{"compound": "cubic perovskite KTaO3", "system": "ε_biax = +1% in the (110) plane, all other strains zero", "method": "HSEsol", "calculated VBM–CBM gap [eV]": 3.33, "measured": "unstrained KTaO3 (perovskite, Pm-3m): band gap = 3.5 eV"}
{"compound": "MnFePb2", "space_group": "P4/mmm", "method": "PBEsol+DMFT", "calculated VBM–CBM gap [eV]": 0.00}
{"compound": "Na2Nb2Se3Te", "space_group": "P3m1", "method": "HSE06", "calculated VBM–CBM gap [eV]": 0.93}
{"compound": "KLaTi2O6 (potassium lanthanum titanium oxide)", "space_group": "Amm2", "system": "at the lattice parameters of KLaZr2O6", "method": "HSE06", "calculated VBM–CBM gap [eV]": 3.80}
{"compound": "CdLa2MnO6", "space_group": "R-3", "method": "PBEsol+DMFT", "calculated VBM–CBM gap [eV]": 2.79}
{"compound": "CuAlOSe", "space_group": "P4/nmm", "system": "at 1 GPa", "method": "r2SCAN+rVV10", "calculated VBM–CBM gap [eV]": 0.00}
{"compound": "FePO4", "space_group": "I4_1/a", "system": "at 6 GPa", "method": "HSE12", "calculated VBM–CBM gap [eV]": 3.96}
{"compound": "beta-O", "space_group": "R-3m", "method": "BEEF-vdW", "calculated VBM–CBM gap [eV]": 1.46}
{"compound": "Cr-Au compound Cr3Au7", "space_group": "C2/m", "method": "HSE06", "remark": "not the ground state", "calculated VBM–CBM gap [eV]": 0.00}
{"compound": "Ca-Mg-La compound CaMg6La", "space_group": "P-6m2", "method": "r2SCAN", "calculated VBM–CBM gap [eV]": 0.00}
{"compound": "infinite-layer LaNiO2", "system": "at 5 GPa", "method": "HSEsol", "calculated VBM–CBM gap [eV]": 0.00}
{"compound": "C4H10NO5Re", "space_group": "Pca2_1", "system": "at 0.5 GPa", "method": "HSEsol+SOC", "calculated VBM–CBM gap [eV]": 5.25}
{"compound": "Ca3CdO4 (calcium cadmium oxide)", "space_group": "Pmmm", "method": "BLYP", "calculated VBM–CBM gap [eV]": 2.35}
{"compound": "ordered Rb0.5K0.5C", "space_group": "Cc", "method": "PBEsol", "calculated VBM–CBM gap [eV]": 3.43}
{"compound": "V2Ru4ZnSi", "space_group": "P4/nmm", "system": "+4.5% biaxial strain in the (100) plane", "method": "r2SCAN", "calculated VBM–CBM gap [eV]": 0.00}
{"compound": "Nb-Ru-Al compound NbRu4Al3", "space_group": "Cmmm", "system": "(100) plane strained biaxially by +1.6%", "method": "HISS", "calculated VBM–CBM gap [eV]": 0.00}
{"compound": "WPt5", "space_group": "P4/mmm", "system": "at 4 GPa", "method": "r2SCAN", "calculated VBM–CBM gap [eV]": 0.00}
{"compound": "KAgHgS2 (potassium silver mercury sulfide)", "space_group": "C2/m", "system": "(010) plane strained biaxially by -1.5%", "method": "GW (G0W0 from HSE06)", "calculated VBM–CBM gap [eV]": 1.52}
{"compound": "Mg2ZrTiO6", "space_group": "P4/mmm", "method": "HSE06", "calculated VBM–CBM gap [eV]": 1.86}
{"compound": "NaTaF3", "space_group": "Imma", "method": "HSE06", "remark": "doubtful: the cells may be in different spin or electronic states, so their differences needn't come from the stated change", "calculated VBM–CBM gap [eV]": 0.00}
{"compound": "Mo-Pt-Ni compound Mo4PtNi", "space_group": "Pm", "system": "at the lattice parameters of Ru4PtNi", "method": "HSE06", "calculated VBM–CBM gap [eV]": 0.00}
{"compound": "Ca2NiN2", "space_group": "I4/mmm", "system": "+3.6% shear strain between [001] and [110]", "method": "LDA+U", "calculated VBM–CBM gap [eV]": 0.99}
{"compound": "BiNbO4 (bismuth niobium oxide)", "space_group": "C2/c", "system": "(010) plane strained biaxially by -1.5%", "method": "PBEsol", "calculated VBM–CBM gap [eV]": 2.47, "measured": "BiNbO4 (Pnna): optical gap = 3.08 eV (at an unstated temperature, by diffuse reflectance, on a polycrystal)"}
{"compound": "Ca2MgSe3 (calcium magnesium selenide)", "space_group": "Immm", "method": "M08-SO", "calculated VBM–CBM gap [eV]": 5.25}